Calculated properties

Rb3LaCl6 [C2/m], (010) surface, 12.0 Å film by r2SCAN+D3(BJ)-ATM+SOC (remark: doubtful: it includes the strain energy of another functional's geometry) => surface energy σ 0.2 J/m^2
La3Y2Sn3 [P63/mcm], neutral Y interstitial, 32-atom cell, from the pure elements by DFT-HSE06 (remark: doubtful: it includes the strain energy of another functional's geometry) => E_f 2.0 eV
monoclinic Y5Ir3 [Cc, monoclinic], neutral Ir vacancy (10-fold site), 32-atom supercell by r2SCAN+SOC => density of states within about 0.4 eV of the Fermi energy 0.703 states/eV per atom
orthorhombic BaYAgSe3(110) slab [Cmcm, orthorhombic], 4.0 Å thick film by vdW-DF3-opt2 => theoretical band gap 0.9 eV
monoclinic CaY2Se4 [P2/m, monoclinic], P dopant on a Se site (5-fold site), 1 of 16 replaced by MACE-MPA-0 (machine-learned potential) => substitutional energy 1.7 eV
W2Mo2NbCrC6 [Cm] by DFT-PBEsol (remark: doubtful: it relaxed to a cell whose proportions differ from the given one's by over 8%) => theoretical band gap 0.0 eV
monoclinic Pb2HfZr5O14 [Pm, monoclinic] by DFT-PBEsol => average volume per atom 15 Å^3/atom
IrRh4Al5 [P4/mmm] by SevenNet-l3i5 (machine-learned potential) => lowest zone-centre optic mode frequency (negative when imaginary) 56.73 1/cm
tetragonal RuPd2NiGe2 [P4_2/nmc, tetragonal] by DFT-r2SCAN => average volume per atom 14 Å^3/atom
CuBiO2 [C2/m], (010) surface, 3.6 Å film by HISS => theoretical band gap 3.3 eV
orthorhombic platinum digermanide [Pnnm, orthorhombic] by WC => density of states within about 0.4 eV of the Fermi energy 0.371 states/eV per atom
Ba2BiNbO6 [C2/m] by r2SCAN+rVV10 => theoretical band gap 2.3 eV; vs experiment: Ba2BiNbO6 (double perovskite, R-3): band gap = 2.8 eV (film, 300 K, UV-vis-NIR absorption)